Computed values

HSE predicts that In3Al2P2As3 (space group Imm2) (+3% shear strain between [100] and [001]) has a calculated band gap of 1.4 eV. rVV10 predicts that NbNi8V3 (space group Immm, no. 71) has a density of states within about 0.4 eV of the Fermi level of 0.784 states/eV per atom. DD-RSH-CAM+SOC gives AgSc3Se8Y2 (space group R3m, no. 160) a calculated smallest direct gap of 2.566 eV. r²SCAN-L gives CSb2Ti6 (space group P-62m, no. 189) a density of states within about 0.2 eV of the Fermi level of 0.917 states/eV per atom. GGA-PBEsol predicts that LiRh2Zr (space group P4/mmm, no. 123) has an elastic Debye temperature of 369.6 K. r²SCAN gives NbS (space group P-6m2, no. 187) a volume of 16 Å³ per atom. In experiments on it, the volume is 15.55 Å³/atom (diffraction). LDA (VWN) predicts that NbPt (space group Pmma) (-0.8% uniaxial strain along [001]) has a density of states within about 0.2 eV of the Fermi level of 0.851 states/eV per atom and a mean Fermi velocity of 4.096 10⁵ m/s. rev-vdW-DF2 gives Cd4HgSeTe4 (space group I-4, no. 82) (uniaxial [110] strain of -2.4%) (remark: doubtful: the gap is so narrow that the bands may be crossed or inverted) a calculated smallest direct gap of 0.118 eV. HSE gives AlAs3Ga3P (space group Pmm2, no. 25) (uniaxial [010] strain of +1.5%) a calculated band gap of 1.8 eV. EAM (force field) predicts that CuTiZr (space group P4/mmm, no. 123) (remark: doubtful: it relaxed to a cell whose proportions differ from the given one's by over 8%) has an elastic constant C44 of 69.53 GPa, a Poisson's ratio (Hill average) of 0.336, a longitudinal speed of sound in a polycrystal of 4.923 km/s, a transverse speed of sound in a polycrystal of 2.446 km/s and an elastic Debye temperature of 318.2 K. Stillinger-Weber (force field) predicts that CdS3Zn2 (space group Cc, no. 9) (pressure: 8 GPa) has a volume of 20 Å³ per atom. r²SCANh predicts that half-Heusler HfPdSn (space group F-43m, no. 216) (pressure: 0.5 GPa) has a calculated smallest direct gap of 2.002 eV. DFT-LDA gives Al4InSb5 (space group I-4, no. 82) (remark: doubtful) a mean electron effective mass of 0.16 electron masses. GGA-PBEsol predicts that Ag3NO3S (space group R3c, no. 161) has a formation energy of -0.4 eV per atom. GGA-PBEsol gives Au6Se6Te (space group R-3m, no. 166) a volume of 23 Å³ per atom. GGA-PBEsol predicts that M'-type GdO4Ta (sheared by +4.5% between the [010] and [100] axes) has a net magnetic moment of 1.2 μB per atom. Experiment gives unstrained GdO4Ta (C2/c) a saturation moment per atom of 1.147 μB (powder, saturating magnetisation at 2 K and 9 T).